Computed values

rhombohedral BiFeO3 in R3c; optB88-vdW; computed largest eigenvalue gap in the neighborhood of the Fermi level: 0.808 eV; computed occupied-unoccupied gap: 0.808 eV
VReSi4 in C2/m, (100) surface, 7.7 Å film; DFT (PBEsol); work function φ: 4.50 eV
KLuF4 (potassium lutetium tetrafluoride) in R-3m, rhombohedral, (11-20) facet, 3.9 Å film; DFT (PBE); ionization potential (IP): 7.28 eV
In2GaAlN4 in Pm, monoclinic; DFT (PBE) (remark: doubtful); mean electronic dielectric constant ε∞: 6.882; direction-averaged n(0): 2.623
Hf2ZrTiS8 in P2/m, monoclinic, neutral Hf monovacancy (V_{Hf}) (site 2 of 2), 24-atom cell, from the pure elements; PBE+D3(BJ); E_form: 9.23 eV
ZrTiCu2 in P4/mmm; DFT (PBEsol) (remark: doubtful: it includes the strain energy of another functional's geometry); heat of formation: -0.06 eV per atom
NiCuAl2 in P4/mmm, tetragonal, (110) facet, 4.1 Å film; DFT (PBE); work function φ: 4.69 eV
InAlO3 in R-3, N substituting for O, 1 in 24; DFT (PBEsol); total magnetization of the cell: 0.999 μB; maximum local spin moment: 0.494 μB
B20 NiSi in P213, (001) surface, 6.7 Å film; DFT (r2SCAN); work function φ: 4.65 eV; vs expt.: NiSi (Pnma): work function = 4.82 eV
Cd4Se3S in P-43m, cubic; hybrid DFT (HSE06); computed bandgap energy: 1.72 eV
GaAl2P3 in P3m1; PET-OMAD-S+D3(BJ) (machine-learned potential); volume per atom: 19.8 Å^3/atom
PtSeS, freestanding sheet; DFT (PBEsol); ionization potential (IP): 5.95 eV
Ga3Te4 in I41/amd, tetragonal, Ge at the Ga position (Ge_{Ga}) (6-fold site), 1 in 12; DFT (r2SCAN); DOS within ~0.4 eV of EF: 0.261 states/eV per atom
ferroelectric sodium nitrite; PBE+D3(BJ); computed largest eigenvalue gap in the neighborhood of the Fermi level: 2.398 eV; computed occupied-unoccupied gap: 2.398 eV; vs expt.: optical gap = 3.22 eV (77 K, optical absorption onset)
Ta5NbN6 in Pm, monoclinic, neutral Nb on the Ta site (Nb_{Ta}) (site 5 of 5), 24-atom cell, from the pure elements; DFT (PBEsol); E_form: 0.03 eV
NaNbO3 (sodium metaniobate) in R3m, rhombohedral; DFT (PBE); volume per atom: 12.7 Å^3/atom; vs expt.: NaNbO3 (Pbcm): volume = 11.88 Å³/atom (diffraction)